Computed values

| Compound | Symmetry | Case | Functional | Remark | Result | measured |
|---|---|---|---|---|---|---|
| β-Cu2V2O7 | C2/c | - | MACE-MPA-0 (machine-learned potential) | not the ground state | mean atomic volume 14.4 Å^3/atom | volume 13.30 Å³/atom (diffraction) |
| Sr2GaSbP | P21/m | (010) surface, 6.6 Å film | LDA | - | electronic density of states near the Fermi level (within about 0.2 eV) 0.372 states/eV per atom | - |
| spinel CdIn2Se4 | Fd-3m | neutral Cd vacancy, 28-atom cell | r²SCAN | - | average outward breathing displacement of the defect's nearest neighbours -0.080 Å; maximum change in position of a host atom 0.092 Å | - |
| Zr₂InN | P6₃/mmc | W on the Zr site (W_Zr), 25% W doping | r²SCAN | - | electronic density of states near the Fermi level (within about 0.4 eV) 0.461 states/eV per atom | - |
| Ca₂Rh₄GaSn₃ | C222 | Bi on the Sn site (Bi_Sn) (4-fold site), 1 of 9 replaced | r2SCAN+rVV10 | - | substitutional energy 0.79 eV | - |
| SnZnS₂ | Cm | 2D sheet, 3 monolayers | HSE06+D3 | doubtful | valence band maximum below the vacuum level 6.34 eV | - |
| 4H-Ag(112̄0) surface | P6₃/mmc | 8.6 Å slab | PBEsol | - | computed VBM–CBM gap 0.00 eV | bulk Ag (phase not stated): band gap 0 eV (a metal, no gap) |
| IrPt | - | (001) film, about 8 Å thick, with Rh for the outermost Ir | HSE06 | - | work function Φ 5.37 eV | - |